Simulation summary

According to DFT (r2SCAN), LaRuIrAsP (C222) has an energy of formation of -0.99 eV/atom.
Experimentally, SrHfO3 (Pnma) has a formation enthalpy of -1784 kJ/mol (298 K, Kubaschewski's thermochemical tables). At the DFT (r2SCAN) level, SrHfO3 (strontium hafnium oxide) (Cmcm) shows an energy of formation of -3.75 eV/atom.
In the lab, unstrained Mn4N (ε, Pm-3m) shows a saturation moment per atom of 0.23 μB (extrapolated to 0 K). According to DFT-PBEsol, Mn4N (manganese nitride) (Pm-3m) ((110) in-plane biaxial strain of -1.5%) (remark: doubtful) has a net moment of 0.32 μB/atom.
According to hybrid DFT (HSE06), CaLaAg2Pb2 (P-3m1) has a volume of 26.9 Å³/atom.
According to PET-OMat-S (machine-learned potential), intermetallic Co4PtNi (P-6m2) has a volume of 11.9 Å³/atom.
At the hybrid DFT (HSE06) level, InPbSb (indium lead antimonide) (P6_3mc) (same cell size and shape as InSnSb) shows a computed band gap of 0.00 eV.
According to PET-OMat-S (machine-learned potential), Ti4CoGa3 (Pmm2) has an energy of formation of -0.41 eV/atom.
At the SevenNet-l3i5+D3(BJ) (machine-learned potential) level, MgLaLuO4 (magnesium lanthanum lutetium oxide) (Aem2) (at 6 GPa) shows a volume of 12.2 Å³/atom.
At the hybrid DFT (HSE06) level, Na2BaSrB2O6 (Cm) (+1% biaxial strain in the (100) plane) shows a volume of 13.2 Å³/atom.
At the DFT (r2SCAN) level, FeTi2BiO6 (iron titanium bismuth oxide) (I4mm) shows a density of states within about 0.2 eV of the Fermi level of 0.267 states/eV per atom, a spin polarisation near the Fermi level of 82.46 % and a largest spin moment on one atom of 3.603 μB.
At the r2SCAN+rVV10 level, W2MoS4Te2 (Cm) (ε_[010] = -1%, uniaxial) shows a computed band gap of 0.87 eV.
At the r2SCAN-L level, Sc6O6SeS2 (P-31m) shows a computed band gap of 1.92 eV.
At the TASK level, TaF5 (tantalum fluoride) (P4/n) (same cell size and shape as VF5) shows a mean electron mass of 3.15 m_e.
At the optB88-vdW level, TaW3C2N2 (Cm) (ε_[001] = +1.6%, uniaxial) shows a density of states within about 0.2 eV of the Fermi level of 0.234 states/eV per atom.
According to DFT (r2SCAN), MnFe3PtNi (Pmm2) (remark: doubtful) has a volume of 12.9 Å³/atom.
According to DFT (r2SCAN), intermetallic Ca5Pt4 (C2/m) ((001) in-plane biaxial strain of +0.75%) has an energy relative to the unstrained cell of 0.625 meV/atom and a mean in-plane stress, positive in tension of 0.596 GPa.